Simulation summary

Within PET-MAD-S 1.6 (machine-learned potential), Bi2HfSrSb2 [Aem2, orthorhombic] ((100) plane strained biaxially by +3%) is found to have a volume of 31.2 Å³/atom.
Ni2RuMo3Si3 [P3m1, trigonal] was studied in GGA-PBE, where its volume equals 15.2 Å³/atom.
NbSiC2 [P3m1, trigonal] (+1.2% [0001] uniaxial strain) was studied in r²SCAN, where its density of states within about 0.4 eV of the Fermi level equals 0.203 states/eV per atom, its energy relative to the unstrained cell equals 2.055 meV/atom and its uniaxial stress, positive in tension equals 4.715 GPa.
MnFeCo6 [P4/mmm] was studied in MACE-MPA-0 (machine-learned potential) (remark: without LO-TO splitting), where its highest zone-center phonon frequency equals 217 cm-1.
Within GGA-PBEsol, K3NaCr2O8 [P-3m1] (+1% uniaxial strain along [0001]) is found to have a calculated band gap of 2.95 eV.
Fe2BiTiO6 [R3, rhombohedral] ((0001) plane strained biaxially by +3%) was studied in r²SCAN, where its net magnetic moment equals 0.03 μB/atom.
Within PET-MAD-S 1.6 (machine-learned potential), PbSnSeTe [P4/mmm] (+2.4% shear strain between [110] and [001]) is found to have an energy relative to the unstrained cell of 0.578 meV/atom and a shear stress of 0.260 GPa.
Ga3PAsSb [Imm2] (-0.5% biaxial strain in the (001) plane) was studied in HSE06@PBE, where its calculated smallest direct gap equals 1.018 eV.
Within GGA-PBEsol, CO2 [Fd-3m] is found to have a calculated band gap of 3.96 eV.
Within GGA-PBE, GaInCu2O4 [P-3m1, trigonal] (-1% [0001] uniaxial strain) is found to have a mean electron effective mass of 0.47 m_e.
Within GGA-PBE, a two-dimensional structure of InSbSe3 (lattice parameters set to BiSbSe3 values) (remark: doubtful) is found to have an electron affinity of 5.25 eV.
Within GGA-PBE, Pt5Co2Mn3 [P2/m, monoclinic] ([001]–[010] shear strain: +1.12%) is found to have a mean distance to the nearest neighbour of 2.664 Å, a shortest distance from Pt to its first shell of neighbours of 2.666 Å and a longest distance from Pt to its first shell of neighbours of 2.904 Å.
HgMnSSe [P3m1, trigonal] (P = 0.5 GPa) was studied in GGA-PBE, where its net magnetic moment equals 1.24 μB/atom.
Y10Ge3Si3 [P-62m, hexagonal] (-1.5% [0001] uniaxial strain) was studied in GGA-PBE, where its lattice constant a equals 8.500 Å, its lattice constant c equals 6.309 Å, its density equals 5.010 g/cm³, its mean distance to the nearest neighbour equals 2.953 Å, its shortest distance from Ge to its first shell of neighbours equals 2.923 Å and its longest distance from Ge to its first shell of neighbours equals 3.640 Å.
Within PBE+D3(BJ), Mo3WS4Se4 [P3m1, trigonal] ((0001) plane strained biaxially by -2.4%) is found to have a volume of 17.8 Å³/atom.
Within PET-MAD-S 1.6+D3(BJ) (machine-learned potential), YInN2 [R3m, rhombohedral] is found to have an elastic constant C44 of 25.58 GPa, a Poisson's ratio (Hill average) of 0.364, a longitudinal speed of sound in a polycrystal of 5.454 km/s, a transverse speed of sound in a polycrystal of 2.523 km/s and an elastic Debye temperature of 330.0 K.
Within GGA-PBE, Ruddlesden-Popper HfSr2O4 ((100) plane strained biaxially by -0.8%) is found to have a calculated smallest direct gap of 3.816 eV.
Sn3TiMg2O10 [Cm, monoclinic] was studied in LDA, where its mean electron effective mass equals 0.47 m_e.
In experiments on SrCu2O3 (Cmmm), a = 3.931, b = 11.563, c = 3.493 Å (powder, diffraction, on the paper's own axes). Within r²SCAN, SrCu2O3 [Cmmm] (at 1.5 GPa) is found to have a lattice constant a of 3.915 Å, a lattice constant b of 11.46 Å, a lattice constant c of 3.471 Å, a density of 5.603 g/cm³, a mean distance to the nearest neighbour of 2.008 Å and a shortest distance from Sr to its first shell of neighbours of 2.613 Å.
Within modified Tersoff (force field), 4H-Si (+3% biaxial (11-20) strain at constant perpendicular cell length) is found to have an energy relative to the unstrained cell of 25.63 meV/atom and a mean in-plane stress, positive in tension of 6.318 GPa.
Within GGA-PBEsol, NiCrLa2O6 [R-3, rhombohedral] is found to have a volume of 11.4 Å³/atom.
Sn4Se5S3 [Cm, monoclinic] ((010) plane strained biaxially by +2%) was studied in LAK, where its mean electron effective mass equals 0.37 m_e.
Within r²SCAN, Al3Ga2In2P7 [I-4m2, tetragonal] is found to have a formation energy of -0.56 eV/atom.
Within r²SCAN, beta-Si3N4 [P6_3/m, hexagonal] (+0.5% [0001] uniaxial strain) is found to have an energy relative to the unstrained cell of 0.411 meV/atom and a uniaxial stress, positive in tension of 2.643 GPa.
Measurements on unstrained CaTe (Fm-3m) find an optical gap of 4.1 eV. CaTe [Fm-3m, cubic] (lattice parameters set to PbTe values) was studied in HSE, where its calculated band gap equals 2.58 eV.
Cr2NbCN2 [P3m1, trigonal] was studied in GGA-PBE, where its density of states within about 0.2 eV of the Fermi level equals 0.365 states/eV per atom.
Within MACE-MPA-0 (machine-learned potential), Ni3Pt2Co3 [P4mm, tetragonal] is found to have a shear modulus (Hill average) of 106.3 GPa, a Young's modulus (Hill average) of 273.3 GPa, an elastic constant C11 of 319.3 GPa, an elastic constant C12 of 157.0 GPa, an elastic constant C13 of 163.9 GPa and an elastic constant C33 of 299.7 GPa.
Zn3Hg2MgSe6 [P31m, trigonal] was studied in PET-OMat-S+D3(BJ) (machine-learned potential), where its bulk modulus equals 54 GPa.
ScNbP2 [Pmc21] was studied in GGA-PBEsol, where its density of states within about 0.4 eV of the Fermi level equals 0.541 states/eV per atom.
Bi2NaRbF8 [P2/m, monoclinic] was studied in GGA-PBEsol (remark: without LO-TO splitting), where its highest zone-center phonon frequency equals 430 cm-1.
Sc2PBr3 [P4/mmm] was studied in MACE-MPA-0 (machine-learned potential), where its shear modulus (Hill average) equals 31.81 GPa, its Young's modulus (Hill average) equals 79.31 GPa, its elastic constant C11 equals 112.4 GPa, its elastic constant C12 equals 25.06 GPa, its elastic constant C13 equals 8.43 GPa and its elastic constant C33 equals 163.5 GPa.
Within EAM (force field), Al3Co [R-3m, rhombohedral] (remark: doubtful: it relaxed to a cell whose proportions differ from the given one's by over 8%) is found to have a volume of 15.2 Å³/atom.